First-principles data

1. Cu3PSe4 in Pmn21, B substituting for Cu (site 1 of 2), 1 in 12: HSE06 hybrid DFT theoretical widest gap near the Fermi level 0.526 eV, theoretical gap between filled and empty levels 0.526 eV [measured: undoped Cu3PSe4 (Pmn21): band gap = 1.4 eV (powder, 295 K, diffuse reflectance)]
2. orthorhombic strontium zinc oxide Sr2ZnO3 in Pnma: HSE06 hybrid DFT theoretical widest gap near the Fermi level 4.291 eV, theoretical gap between filled and empty levels 4.291 eV
3. monoclinic magnesium scandium gallium oxide Mg2Sc3GaO8 in Cm, neutral point defect Ga(Sc) (site 1 of 3), 28-site supercell: HISS theoretical widest gap near the Fermi level 5.308 eV, theoretical gap between filled and empty levels 5.308 eV
4. Mg2SiO4 in P-3m1: M08-SO theoretical widest gap near the Fermi level 9.455 eV, theoretical gap between filled and empty levels 9.455 eV [measured: Mg2SiO4 (forsterite, Pnma): band gap = 8.7 eV (300 K, normal-incidence specular reflectance)]
5. triclinic Ga6AlP5As2 in P1, point defect Si(Ga) (site 5 of 6), 1-in-12 replacement: HSE06 hybrid DFT theoretical widest gap near the Fermi level 1.657 eV, theoretical gap between filled and empty levels 0.000 eV
6. AgGaSTe in I212121, Ge substituting for Ga, 12.5% Ge: HSE06 hybrid DFT theoretical widest gap near the Fermi level 0.845 eV, theoretical gap between filled and empty levels 0.000 eV
7. monoclinic scandium gallium aluminum nitride ScGa3Al3N7 in Cm, point defect C(N) (site 3 of 7), 1-in-21 replacement: DD-r2SCANH (remark: doubtful) theoretical widest gap near the Fermi level 2.260 eV
8. trigonal Ga6As5Sb in P3m1, point defect Te(Sb), 1-in-4 replacement: HSE06 hybrid DFT theoretical widest gap near the Fermi level 0.739 eV, theoretical gap between filled and empty levels 0.000 eV